DFT results

Q: What does r²SCAN+SOC give for NbIr7 (Fm-3m)?
A: The mean density of states in a window of roughly ±0.4 eV centred on E_F is 0.724 states/eV per atom.

Task: estimate the DFT (r2SCAN) result for the (010) Na2AuCoO4 surface (Amm2, No. 38) (7.2 Å thick) (remark: not the ground state).
Answer: surface energy per unit area 0.29 J m-2

Task: estimate the DFT (LDA) result for neutral interstitial Au (Au_i) in Au3Ag7Zn (P3, No. 143) (33-atom supercell) (remark: doubtful).
Answer: mean density of states in a window of roughly ±0.4 eV centred on E_F 0.250 states/eV per atom

Q: What does vdW-DF2 give for Ge substituting for Sn (site 3 of 6) in AuCuSn2 (P1) (1 in 12)?
A: The mean density of states in a window of roughly ±0.4 eV centred on E_F is 0.370 states/eV per atom.

Task: estimate the TM result for the (111) pyrite-type rhodium dioxide surface (8.3 Å thick).
Answer: mean density of states in a window of roughly ±0.2 eV centred on E_F 0.783 states/eV per atom

Q: What does SevenNet-0 (machine-learned potential) give for a neutral Au-on-La antisite (Au_La) in CaLaAuSn (F-43m, No. 216) (32-atom supercell, referenced to the pure elements)?
A: The formation enthalpy is 1.62 eV.

Task: estimate the PET-OMat-S (machine-learned potential) result for the (10-10) Sr2Ni4GeSi surface (P-3m1, No. 164) (3.5 Å thick).
Answer: surface energy per unit area 1.43 J m-2

Q: What does DFT-PBEsol give for LaY5AsP5 (P1, No. 1)?
A: The V/N is 23.0 Å^3/atom.

Task: estimate the DFT (r2SCAN) result for the (100) LaPtPdGa2 surface (P4/nmm, No. 129) (4.3 Å thick).
Answer: ⟨d_NN⟩ 2.573 Å, slab thickness d between the centres of the outermost atoms 2.666 Å and separation of the closest pair of atoms 2.466 Å

Q: What does PET-OMat-S (machine-learned potential) give for Cr8Rh (I4/mmm, No. 139)?
A: The V/N is 12.0 Å^3/atom.

Q: What does r²SCAN+D3(BJ) give for S-site Sb (Sb_S) (site 2 of 2) in 3R-molybdenum(IV) sulfide (R3m, No. 160) (sublattice concentration 1/32)?
A: The ΔE_sub is 2.55 eV.

Q: What does MACE-MPA-0 (machine-learned potential) give for vanadium-site Lu (Lu_V) (site 3 of 3) in pentavanadium octasulfide (V5S8) (C2/m, No. 12) (sublattice concentration 1/10)?
A: The ΔE_sub is -1.60 eV.

Q: What does hybrid DFT (HSE06) give for a (110) slab of Sc2Au3Ag (approximately 12 Å thick, with Li on the outermost Ag sites)?
A: The WF is 4.12 eV.

Q: What does DFT-PBEsol give for a neutral Co vacancy (V_Co) in CoHfF6 (R-3, No. 148) (32-atom supercell)?
A: The mean outward relaxation of the nearest neighbours around the defect is 0.186 Å and the maximum change in position of a host atom is 0.657 Å.

Task: estimate the DFT (r2SCAN) result for a neutral Sc vacancy (V_Sc) in ScNi4Au (F-43m, No. 216) (24-atom supercell).
Answer: mean density of states in a window of roughly ±0.4 eV centred on E_F 1.159 states/eV per atom

Task: estimate the HSEsol result for perite (PbBiO2Cl).
Answer: theoretical min. direct gap 3.085 eV
As measured, it has an optical gap of 2.45 eV (at an unstated temperature, by diffuse reflectance, on a powder).

Q: What does BLYP+SOC give for a neutral Cr-on-Ga antisite in NbCr4Ga (F-43m) (24-atom cell)?
A: The mean density of states in a window of roughly ±0.4 eV centred on E_F is 0.828 states/eV per atom, the cell spin magnetic moment is 1.571 μB, the maximum site-projected spin moment is 1.697 μB and the largest orbital moment magnitude on any atom is 0.051 μB.

Task: estimate the DFT (r2SCAN) result for a neutral Np vacancy (V_Np) in NpAl3 (Pm-3m, No. 221) (32-atom supercell) (remark: doubtful: the moment doesn't fit the electron count, so bands are partly filled on this k-mesh).
Answer: theoretical E_gap (HOMO-LUMO) 0.000 eV

Task: estimate the optPBE-vdW result for Ni2CuAl (Pmmm, No. 47).
Answer: V/N 11.8 Å^3/atom

Q: What does DFT-PBEsol give for the (110) surface of InGa2As3 (C2221) (16.5 Å film)?
A: The surface energy per unit area is 0.82 J m-2.

Task: estimate the vdW-DF result for a neutral Si-on-Ru antisite (Si_Ru) in Zr3MoRu2Si3 (Cm, No. 8) (27-atom supercell).
Answer: mean density of states in a window of roughly ±0.4 eV centred on E_F 0.416 states/eV per atom

Q: What does rev-vdW-DF2 give for Mo3ReS6Se2 (Pmm2)?
A: The mean density of states in a window of roughly ±0.4 eV centred on E_F is 0.276 states/eV per atom.

Q: What does r²SCAN+SOC give for Pd-site Cd (Cd_Pd) (site 3 of 3) in YPd6Cu6 (C2/m, No. 12) (sublattice concentration 1/12) (remark: doubtful: it includes the strain energy of another functional's geometry)?
A: The ΔE_sub is 0.11 eV.

Task: estimate the SG4 result for NiAu4Cu3Sn4 (Pmmm, No. 47).
Answer: mean density of states in a window of roughly ±0.4 eV centred on E_F 0.387 states/eV per atom

Task: estimate the DFT-PBEsol result for the (110) Hf2MnRh surface (P4/mmm, No. 123) (8.9 Å thick).
Answer: total magnetic moment per atom 0.27 Bohr magnetons per atom

Task: estimate the TASK result for Pb2SeTe (Pmmn, No. 59).
Answer: theoretical bandgap 1.46 eV
When PbSe0.5Te0.5 (alloy, Fm-3m) is measured, the band gap is 0.3 eV (300 K, optical gap).

Q: What does DFT-PBEsol give for the (010) TiMo surface (Pmmn, No. 59) (11.0 Å thick)?
A: The surface energy per unit area is 2.81 J m-2.

Task: estimate the HSE06+D3(BJ) result for AgSCO3F3 (R-3, No. 148) (remark: doubtful: it includes the strain energy of another functional's geometry).
Answer: enthalpy of formation -1.32 eV atom⁻¹

Q: What does BEEF-vdW give for MgCoCuO3 (Pmn21) (remark: doubtful: it includes the strain energy of another functional's geometry)?
A: The enthalpy of formation is -1.30 eV atom⁻¹.

Q: What does HISS give for the (010) surface of MnGa2O4 (C2/m) (4.5 Å film) (remark: not the ground state; doubtful: it includes the strain energy of another functional's geometry)?
A: The surface energy per unit area is 1.47 J m-2.

Q: What does r²SCAN+rVV10 give for a 2D sheet of AgCrO3F (C2/m, No. 12) (2-layer-thick film)?
A: The energy of cleavage is 0.62 J m-2.

Task: estimate the MS-B86bl result for a neutral Y vacancy (V_Y) in SrCa2YSe4 (P2/m, No. 10) (32-atom supercell, referenced to the pure elements) (remark: doubtful: it includes the strain energy of another functional's geometry).
Answer: formation enthalpy 0.76 eV